DFT results

At the DFT (LDA) level, HfSiO4 (space group I4_1md) shows a calculated E_g of 3.2 eV. In the lab, HfSiO4 (amorphous) shows a band gap of 6.0 eV. At the DFT-r2SCAN level, the (010) surface of TiSiO4 (space group Cmmm) (15.7 Å film) shows an electron affinity χ of 6.5 eV. According to DFT-PBEsol, the (001) surface of Zr2TiN3 (space group Immm) (d_slab = 4.7 Å) has a density of states N(E) averaged over approximately E_F ± 0.2 eV of 0.654 states/eV per atom. At the HSEsol level, a nanosheet of ZnSnBr6 shows an electron affinity χ of 5.1 eV. According to PET-OMat-S (machine-learned potential), ZrSc5GaTe2 (space group Amm2) has a volume of 23 Å3/atom. According to DFT-PBEsol, the (11-20) surface of WAlN2 (space group P3m1) (d_slab = 7.4 Å) has a surface formation energy of 1.5 J/m2. At the SCAN level, Sc2O3 (space group Pbcn) shows a formation energy from the elements of -3.9 eV per atom. Experiment gives Sc2O3 (Ia-3) a formation enthalpy of -1908.7 kJ/mol, or -3.9565 eV/atom (298 K). At the DFT-PBE level, Co_Cu (8-fold site) in BaCu3Ga4 (space group P4/mmm) (x_Co = 16.7%) shows a lattice constant a of 4.290 Å, a cell parameter along the c axis of 8.306 Å, a ⟨d⟩ from the doped site to its 8 NNs of 2.480 Å and a per-atom volume change ΔV/V_0 of -1.708 %. According to r2SCAN+rVV10, V_Pt^{0} in PtPdSi (space group I-4m2) (relative to the pure elements, supercell of 24 atoms) (remark: doubtful: it includes the strain energy of another functional's geometry) has an E_f of 2.3 eV. At the DFT (LDA) level, the (0001) surface of trigonal Te (space group P3121) (4.0 Å film) shows an E_vac − E_F of 4.3 eV. In experiments on Te (hexagonal, P3121), the work function is 4.95 eV. According to DFT-PBE, I substituting for Te (6-fold site) in a sheet of SnBi2Te4 (25% I) (remark: doubtful) has an E_vac − E_F of 4.1 eV. According to DFT-HSE06, galena (PbS) (space group Fm-3m) has a calculated E_g of 0.7 eV. Experiment gives it a band gap of 0.41 eV (powder, diffuse reflectance). At the DFT-PBEsol level, V_Co^{0} (6-fold site) in Fe3Co3O8 (space group R-3m) (periodic cell with 28 atoms) shows a mean radial displacement of the defect's first coordination shell (positive outward) of 0.191 Å and a largest host-atom relaxation distance of 0.198 Å. At the MS2 level, the (11-20) surface of ZrTaCN (space group R3m) (d_slab = 8.0 Å) shows a density of states N(E) averaged over approximately E_F ± 0.2 eV of 0.370 states/eV per atom. At the HSEsol level, the (100) surface of BiCuSeO (space group P4/nmm) (7.9 Å film) shows a calculated E_g^dir of 1.203 eV. At the DFT-PBEsol level, the (100) surface of α-WO3 (space group P4/ncc) (d_slab = 5.3 Å) shows an average nearest-neighbor distance of 1.771 Å, a vertical distance between the film's topmost and bottommost nuclei of 4.909 Å and a minimum nearest-neighbour distance of 1.713 Å. According to vdW-DF-C09, V_Ge^{0} in Ge2N2O (space group Cmc2_1) (periodic cell with 30 atoms) has a total magnetic moment per cell of 4 μ_B and a maximum atom-resolved spin moment of 0.903 μ_B. At the PET-MAD-S 1.6 (machine-learned potential) level, the (001) surface of Zr2Ag (space group I4/mmm) (d_slab = 17.9 Å) shows a surface formation energy of 2.5 J/m2. According to r2SCAN+D3(BJ), Sb_Se (next to 3 Mo) in Mo3WS4Se4 (space group R3m) (1 of 8 replaced) has a lattice constant a of 6.519 Å, a cell parameter along the c axis of 18.70 Å, a ⟨d⟩ from the doped site to its 3 NNs of 2.736 Å and a per-atom volume change ΔV/V_0 of 0.246 %. At the PBE+D3(BJ) level, a neutral Nb vacancy (next to 3 S and 3 Se) in Nb2S3Se (space group P3m1) (24-atom cell, from the pure elements) shows an E_f of 4.8 eV. According to DFT-r2SCAN, Au_Pt^{0} in PtAu (space group R-3m) (periodic cell with 32 atoms) has a mean radial displacement of the defect's first coordination shell (positive outward) of 0.019 Å and a largest host-atom relaxation distance of 0.030 Å. According to PET-OMAD-S (machine-learned potential), the (100) surface of WGeSi (space group Cmmm) (d_slab = 9.3 Å) has a surface formation energy of 1.9 J/m2. According to DFT-PBE, V_As^{0} (site 2 of 2) in Al2AsSb (space group Cm) (relative to the pure elements, supercell of 32 atoms) has an E_f of 3.8 eV. At the DFT-PBE level, Fe substituting for Pt in K2PtS2 (space group C2/m) (1 in 7) shows a total magnetic moment per cell of 2 μ_B and a maximum atom-resolved spin moment of 1.897 μ_B.